First-principles data

Calculations on WPd2Ag (P4/mmm) (+0.75% biaxial strain in the (001) plane) with r2SCAN yield a frequency of the lowest Γ-point optical mode (negative values denote imaginary frequencies) of 89.12 cm⁻¹.
Calculations on C$_3$Nb$_2$W (Amm2) (using the WMo$_2$C$_3$ cell parameters) with r²SCAN+rVV10 yield a density of electronic states g(E) within roughly 0.2 eV on either side of the Fermi level of 0.531 states/eV per atom.
Calculations on CaIInO$_6$ (P312) with PBEsol yield a frequency of the lowest Γ-point optical mode (negative values denote imaginary frequencies) of 93.28 cm⁻¹, an average high-frequency dielectric constant of 3.628, a static refractive index n(0) averaged over directions of 1.905 and a birefringence n$_∥$ − n$_⊥$ relative to the optic axis of -0.172.
Calculations on ordered SrSiAs$_{1.5}$P$_{0.5}$ (C2) with r2SCAN yield a directionally averaged hole effective mass (harmonic mean) of 0.336 mₑ, a frequency of the highest optical mode at Γ in the computed cell of 465.1 cm⁻¹ and an enthalpy of mixing ΔH$_{mix}$ from the I-42d end members SrSiAs$_2$ and SrSiP$_2$ of 1.147 meV atom⁻¹.
With PBEsol, we obtain for AlAs$_2$BaO$_8$ (P-3m1) a formation enthalpy of -1.89 eV/atom.
When Ti2Pd (I4/mmm) is measured, the volume is 16.00 Å³/atom (diffraction). With vdW-DF-cx, we obtain for Ti2Pd (P4/nmm) a volume per atom of 15.8 A^3/atom.
Calculations on GaInSTe$_2$ (Cc) (-1% (001) biaxial strain) with r2SCAN yield a frequency of the lowest Γ-point optical mode (negative values denote imaginary frequencies) of 40.14 cm⁻¹, an average high-frequency dielectric constant of 7.385 and a static refractive index n(0) averaged over directions of 2.717.
Calculations on Al$_4$As$_2$BiN (I-4) with r²SCAN+SOC yield a formation enthalpy of -0.45 eV/atom.
Calculations on Pt$_2$Ta (I4/mmm) with r2SCAN yield an elastic tensor component C$_{13}$ of 189.1 GPa, an elastic tensor component C$_{33}$ of 471.8 GPa, an elastic tensor component C$_{44}$ of 95.03 GPa and a Hill-averaged Poisson ratio of 0.365.
With HSE06, we obtain for ordered Sr$_2$Mg$_{0.5}$Zn$_{0.5}$AlIn$_2$ (P1) a computed band-gap energy of 0.00 eV.
Calculations on AsB$_2$P (P3m1) (periodic 1/1 multilayer) with r2SCAN yield a frequency of the highest optical mode at Γ in the computed cell of 767.7 cm⁻¹.
Calculations on C$_2$N$_2$Nb$_3$V (P3m1) with vdW-DF-cx yield a density of electronic states g(E) within roughly 0.2 eV on either side of the Fermi level of 0.605 states/eV per atom.